DFT results

Calculations on tetragonal lead titanate (P4mm) with PBE yield a softest optical mode frequency at q = 0 (negative if unstable) of 94.91 cm⁻¹, a direction-averaged optical dielectric constant of 6.148 and a n$_∞$ (orientational average) of 2.480. Measurements on it find an electronic permittivity of 7 (300 K) and a refractive index of 2.75 (tetragonal, at 589 nm). With PBEsol, we obtain for ordered Hg$_{0.5}$Zn$_{0.5}$Se$_{0.25}$S$_{0.25}$Te$_{0.5}$ (P3m1) an enthalpy of formation of -0.34 eV/atom. Calculations on BaCaTi2O6 (P4/mmm) with PBE yield a theoretical direct band gap of 2.045 eV. Calculations on BaSrTiSnO$_6$ (I-4) with SevenNet-l3i5 (machine-learned potential) yield a bulk modulus of 151 GPa. With PBE, we obtain for MgSn$_3$Zn$_2$O$_6$ (P3m1) an enthalpy of formation of -1.33 eV/atom. Calculations on Sr2BN2I (R-3m) with PBE yield a theoretical direct band gap of 2.954 eV. Calculations on Ti$_2$TaCo$_6$Al$_3$ (Pmm2) ((001) in-plane biaxial strain of +1.5%) with optB86b-vdW yield a magnetization M of 0.04 Bohr magnetons per atom. With PBE, we obtain for MnZn$_3$ (P6$_3$/mmc) an average volume per atom of 14.0 Å3/atom. As measured, MnZn3 (Pm-3m) has a volume of 14.38 Å³/atom (diffraction). With MACE-MPA-0 (machine-learned potential), we obtain for Zr3Ta3Mo2Si4 (Amm2) a softest optical mode frequency at q = 0 (negative if unstable) of 71.70 cm⁻¹. With PBE, we obtain for Ru2Cu5Al5 (R3) (-1% biaxial strain in the (0001) plane) a N(E) within ~0.4 eV of E$_F$ of 0.436 states/eV per atom, a strain energy per atom of 2.221 meV atom⁻¹ and a mean in-plane stress σ$_∥$ (positive = tensile) of -2.601 GPa. With PET-OMat-S (machine-learned potential), we obtain for C$_5$SiN$_8$ (R-3m) a Hill shear modulus of 153.7 GPa, a Young's modulus E in the Hill approximation of 382.5 GPa, a c$_{11}$ of 692.9 GPa, a c$_{12}$ of 274.2 GPa, a c$_{13}$ of 50.49 GPa and a c$_{33}$ of 340.8 GPa. Calculations on ordered PbS$_{0.2}$Te$_{0.8}$ (C2/m) with PBEsol (remark: doubtful) yield an average electron effective mass of 0.12 mₑ. Calculations on wurtzite ZnS (P63mc) (started as wurtzite) with r2SCAN yield an enthalpy of formation of -0.98 eV/atom. Measurements on ZnS (F-43m) find a formation enthalpy of -206.1 kJ/mol. With PET-OMat-S (machine-learned potential), we obtain for MnFe2Pt2Co7 (Pmm2) a softest optical mode frequency at q = 0 (negative if unstable) of 81.05 cm⁻¹. Calculations on LaBiAl$_2$O$_6$ (R32) with r2SCAN yield a hole effective mass m$_h$* harmonically averaged over directions of 1.824 mₑ. Calculations on Rh$_5$B$_4$ (P6$_3$/mmc) (uniaxially strained by -1.5% along [11-20], zero transverse strain) with PBEsol (remark: doubtful) yield a N(E) within ~0.4 eV of E$_F$ of 0.321 states/eV per atom. With PET-MAD-S 1.6 (machine-learned potential), we obtain for In$_4$AlGa$_3$N$_7$P (Pm) ((001) biaxial strain, ε$_∥$ = +4.5%, ε$_⊥$ = 0) a strain energy per atom of 52.85 meV atom⁻¹ and a mean in-plane stress σ$_∥$ (positive = tensile) of 12.10 GPa. With LDA, we obtain for ordered In$_{0.75}$Ga$_{0.25}$As$_{0.5}$Sb$_{0.5}$ (Cm) an average volume per atom of 29.1 Å3/atom. Calculations on a two-dimensional (2D) nanosheet of MoSe$_2$ (molybdenum diselenide) with PBEsol+SOC yield an average electron effective mass of 0.49 mₑ. With revPBE, we obtain for L10 NiCu (P4/mmm) a Fermi-surface average of v$_F$ of 2.713 10⁵ m/s, a direction-averaged Drude plasma frequency of 5.541 eV, an in-plane Drude plasma frequency of 5.792 eV, an intraband plasma energy for polarisation parallel to the c axis of 5.003 eV, an orientationally averaged ρλ figure of merit of 6.847 10⁻¹⁶ Ω m² and an ab-plane ρ × λ of 6.066 10⁻¹⁶ Ω m². Calculations on MgZnHgTe$_3$ (Imm2) ((001) in-plane biaxial strain of -2%) with r2SCAN yield a hole effective mass m$_h$* harmonically averaged over directions of 0.245 mₑ, a strain energy per atom of 3.951 meV atom⁻¹ and a mean in-plane stress σ$_∥$ (positive = tensile) of -0.980 GPa. With LDA, we obtain for TaSiC$_2$ (R3m) (remark: doubtful: it includes the strain energy of another functional's geometry) an enthalpy of formation of 0.10 eV/atom. Calculations on a two-dimensional (2D) nanosheet of As$_2$STe$_2$ (constrained to the Sb$_2$STe$_2$ lattice) with PBE (remark: doubtful) yield an electron affinity χ of 5.78 eV. With PET-OMat-S (machine-learned potential), we obtain for Nb$_3$P (I-42m) (remark: without LO-TO splitting) a highest optical phonon frequency at Γ of 381 cm⁻¹.